Calculated properties

SnIrCa (P4/nmm), -1.5% biaxial strain in the (001) plane | r²SCAN | volume per atom: 23 A^3/atom
PdNi$_3$V$_2$ (Pmm2) | r²SCAN | theoretical band gap E$_g$: 0.0 eV
AgIr$_3$Sr$_2$ (R$\bar{3}$m) | HISS | near-Fermi-level density of states (DOS, window half-width ≈ 0.2 eV): 0.706 states/eV per atom
Hf2TiAl (P4/mmm) | PBEsol | volume per atom: 18 A^3/atom
AlGa$_3$PN$_3$ (Pm), +1.6% uniaxial strain along [100], other dimensions held | SevenNet-0 (machine-learned potential) | softest optical mode frequency at q = 0 (negative if unstable): 92.94 cm^-1
NaLiGa2Se4 (I-4) | HSE06 | theoretical band gap E$_g$: 3.0 eV
CN (Pnnm) | MACE-MPA-0+D3(BJ) (machine-learned potential) (remark: without LO-TO splitting) | ω$_{max}$(Γ): 1175 cm^-1; vs measured: CN (Pbca): highest zone-centre phonon 2340 cm⁻¹ (20 K, Raman spectroscopy)
Ca$_2$TeO (P4/mmm) | HSE06 | theoretical band gap E$_g$: 2.5 eV
GaAgMgSe$_2$S (P1) | PBEsol | theoretical lowest direct band-gap energy E$_{dir}$: 0.546 eV
GaMoTi$_2$ (Fm$\bar{3}$m) | PET-OMAD-S (machine-learned potential) | volume per atom: 15 A^3/atom
Sr$_2$AgLi$_2$NaS$_4$ (Cm) | HSE06 | theoretical band gap E$_g$: 3.4 eV
Pt$_2$PdSb$_2$ (R$\bar{3}$m), +2% uniaxial strain along [1-100] | HSE06 | near-Fermi-level density of states (DOS, window half-width ≈ 0.2 eV): 0.317 states/eV per atom | E$_{strained}$ − E$_{unstrained}$: 1.516 meV atom⁻¹ | uniaxial stress (+ tensile, − compressive): 1.324 GPa
SiSeS (P2$_1$) | SCAN+rVV10 | ΔH$_{mix}$ relative to SiS$_2$ (P21/c) and SiSe$_2$ (P21/c): 5.485 meV atom⁻¹
Ir$_2$Ta$_2$La (Fmmm) | PBEsol | volume per atom: 21 A^3/atom
molybdenum mononitride (P6$_3$/mmc), +1.2% biaxial strain in the (11-20) plane | HSE06 | softest optical mode frequency at q = 0 (negative if unstable): 113.5 cm^-1
SnSi7 (R3), +1.5% biaxial strain in the (0001) plane | PBEsol | theoretical band gap E$_g$: 0.0 eV